Simulation summary

| formula | symmetry | case | method | remark | result | measured |
|---|---|---|---|---|---|---|
| Ba2 Bi1 In1 Se5 | Cmc2₁ | - | r2SCAN+rVV10 | - | E_form -1.5 eV atom⁻¹ | - |
| DyIrGe2 | Immm | (105) surface | RPBE | - | DFT (RPBE) adsorption energy for H* -0.26 eV; DFT-RPBE CH₃ adsorption energy 0.58 eV; DFT-RPBE adsorption energy of atomic hydrogen minus that of CH₃ -0.83 eV | - |
| Cu1 Po4 Zn3 | P4̄3m | - | r2SCAN+rVV10 | - | E_form -0.1 eV atom⁻¹ | - |
| Cl3 Cs1 Cu2 | Cmcm | - | HSE06 | - | computed minimum direct band gap 3.70 eV | Cl3 Cs1 Cu2 (Cmcm): optical gap 4.33 eV (film, 90 K, optical absorption) |
| Pb2BI7 | P1 | - | HSE06 | - | computed minimum direct band gap 3.28 eV | - |
| CsLi3Pt6 | P-62m | - | r2SCAN | - | atomic volume 20 A^3/atom | - |
| As2 Ba1 Rh5 Zr1 | P4/mmm | (001) surface | PBE | - | γ_surf 0.6 J/m^2 | - |
| AgSe3I | Pmna | - | HSE06 | - | computed band gap 2.2 eV | - |
| protactinium monocarbide | P6₃/mmc | - | r2SCAN+rVV10 | - | volumetric mass density 10.69 g/cm^3; signed distance to the hull of all other phases (positive above) 400 meV/atom; atomisation energy per atom 7.47 eV atom⁻¹; electronic density of states at the Fermi level N(E_F) 1.13 per eV per atom | - |
| Cu2 Dy1 Si2 | I4/mmm | - | LDA | 4f moments left out | net magnetization 0.0 μB/atom | - |
| mäkinenite (nickel selenide) | - | - | r2SCAN | - | volumetric mass density 7.15 g/cm^3; signed distance to the hull of all other phases (positive above) 13 meV/atom; atomisation energy per atom 3.93 eV atom⁻¹; electronic density of states at the Fermi level N(E_F) 0.39 per eV per atom | density 7.22 g/cm³ (mäkinenite (γ), calculated from X-ray cell); NiSe (phase not stated): cohesive energy 728 kJ/mol (heats of formation) |
| C: diamond with 3 C removed, in charge state −1, structure 22f734 | - | - | PBEsol | - | energy relative to the initial configuration -1.66 eV | - |
| Sc1 Zr3 | I4/mmm | - | PBE | - | atomic volume 23 A^3/atom | - |
| Ni₂Th₂CmN₅ | Immm | - | r2SCAN | - | largest atomic magnetic moment 6.49 Bohr magnetons; energetic preference for ferromagnetism over the lowest-lying alternative ordering 35 meV per magnetic atom | - |
| ZnTe:As (1% CdTe, [As] = 10^17.5 cm⁻³, growth temperature 700 °C, anion share 0.5) | - | - | r2SCAN | an upper limit | log10 of the number of compensating elementary charges per cm³ 12 | - |
| Ag2 Ba2 Ce1 S5 | C2/m | - | r2SCAN+rVV10 | - | net magnetization 0.0 μB/atom | - |